{"compound": "VHfN2", "space_group": "P-6m2, #187", "system": "lattice parameters set to HfTaN2 values", "method": "DFT (PBEsol)", "electronic density of states near the Fermi level (within about 0.2 eV) [states/eV per atom]": 0.473, "mean magnitude of the group velocity on the Fermi surface [10⁵ m/s]": 2.942}
{"compound": "NbTi3Ge4", "space_group": "Pmmm", "method": "DFT (PBEsol)", "formation enthalpy [eV atom⁻¹]": -0.49}
{"compound": "NiLiO2", "space_group": "C2/m, #12", "method": "MACE-MPA-0 (machine-learned potential)", "atomic volume [Å3/atom]": 8.8}
{"compound": "Cr4Li3O8", "space_group": "R-3m, #166", "method": "PBE+U", "atomic volume [Å3/atom]": 9.8}
{"compound": "MoSi2-type Al2Os", "system": "-1.6% equibiaxial strain in (001)", "method": "GW (G₀W₀@PBE)", "computed energy band gap [eV]": 0.88}
{"compound": "Janus SnSSe", "space_group": "P3m1, #156", "system": "pressure: 3 GPa", "method": "PBE+D3(BJ)", "lowest zone-center optical phonon frequency (negative if imaginary) [cm⁻¹]": 154.1}
{"compound": "hexagonal La2O3", "space_group": "P-3m1, #164", "method": "r²SCAN+D4", "conduction-band effective mass [m₀]": 1.29}
{"compound": "CrNdO3", "space_group": "Pm-3m, #221", "method": "DFT (PBEsol)", "cell length a [Å]": 3.789, "mass per unit volume [g/cm3]": 7.454, "mean nearest-neighbor separation [Å]": 2.052, "measured": "a = 3.89 Å (diffraction); CrNdO3 (perovskite, Pnma): density 7.088 g/cm³ (from unit-cell volume)"}
{"compound": "AlAgO2", "space_group": "P6_3/mmc, #194", "system": "+1% equibiaxial strain in (0001)", "method": "CHGNet 0.3.0 (machine-learned potential)", "atomic volume [Å3/atom]": 11.6, "measured": "unstrained AlAgO2 (P63/mmc): volume 11.09 Å³/atom (diffraction)"}
{"compound": "ScIn3O6", "space_group": "R3, #146", "method": "DFT (r2SCAN)", "computed energy band gap [eV]": 2.54}
{"compound": "SrBaF2Cl2", "space_group": "Imma, #74", "method": "PET-MAD-S 1.6 (machine-learned potential)", "atomic volume [Å3/atom]": 21.8}
{"compound": "GaIn2As3", "space_group": "I-4m2, #119", "method": "PET-OMat-S (machine-learned potential)", "remark": "without LO-TO splitting", "maximum zone-center phonon frequency (no LO-TO splitting) [cm⁻¹]": 229}
{"compound": "CsGeI2Br", "space_group": "P4/mmm, #123", "method": "WC", "computed energy band gap [eV]": 0.48}
{"compound": "Sr2RuNbO6", "space_group": "I4/m", "system": "-1.5% biaxial strain in the (001) plane", "method": "DFT (PBE)", "electronic density of states near the Fermi level (within about 0.2 eV) [states/eV per atom]": 0.329, "spin polarisation in the vicinity of the Fermi level [%]": -87.07, "maximum local spin moment [μB]": 0.765, "strain energy per atom [meV/atom]": 5.579, "mean in-plane normal stress in the tension-positive convention [GPa]": -4.658}
{"compound": "Mo2AlKO8", "space_group": "P-3m1, #164", "method": "HSE06@PBE", "computed direct band gap [eV]": 5.746}
{"compound": "Al2Ru4NbTi", "space_group": "P4/mmm, #123", "system": "(001) plane strained biaxially by +2%, remaining dimensions unchanged", "method": "LAK", "electronic density of states near the Fermi level (within about 0.2 eV) [states/eV per atom]": 0.621}
{"compound": "CeBaNCl3", "space_group": "Ima2, #46", "system": "+1.2% equibiaxial strain in (001)", "method": "DFT (PBE)", "strain energy per atom [meV/atom]": 1.147, "mean in-plane normal stress in the tension-positive convention [GPa]": 0.677}
{"compound": "ordered Zr0.5Hf0.5N", "space_group": "P4/mmm, #123", "method": "DFT (PBE)", "formation enthalpy [eV atom⁻¹]": -1.74}
{"compound": "HfSTe", "system": "two-dimensional crystal, biaxial strain ε∥ = +1%", "method": "DFT (PBEsol)", "lowest zone-center optical phonon frequency (negative if imaginary) [cm⁻¹]": 93.82}
{"compound": "W4Ti", "space_group": "Fmmm, #69", "system": "-1.6% equibiaxial strain in (001)", "method": "EAM (force field)", "strain energy per atom [meV/atom]": 13.34, "mean in-plane normal stress in the tension-positive convention [GPa]": -8.508}
{"compound": "B2 RuTi", "system": "+3% [001] uniaxial strain", "method": "DFT (r2SCAN)", "electronic density of states near the Fermi level (within about 0.2 eV) [states/eV per atom]": 0.237, "mean magnitude of the group velocity on the Fermi surface [10⁵ m/s]": 6.473, "axial stress under uniaxial loading (tensile positive) [GPa]": 10.55}
{"compound": "SnCd2GeO6", "space_group": "R3, #146", "system": "lattice parameters set to Zn2SnGeO6 values", "method": "hybrid DFT (HSE06)", "computed energy band gap [eV]": 3.50}
{"compound": "Co2CuAl", "space_group": "P-6m2", "method": "MACE-MPA-0 (machine-learned potential)", "lowest zone-center optical phonon frequency (negative if imaginary) [cm⁻¹]": 97.27}
{"compound": "PbSe", "system": "sheet, -1% biaxial strain in its plane", "method": "DFT-LDA", "remark": "without LO-TO splitting", "maximum zone-center phonon frequency (no LO-TO splitting) [cm⁻¹]": 172}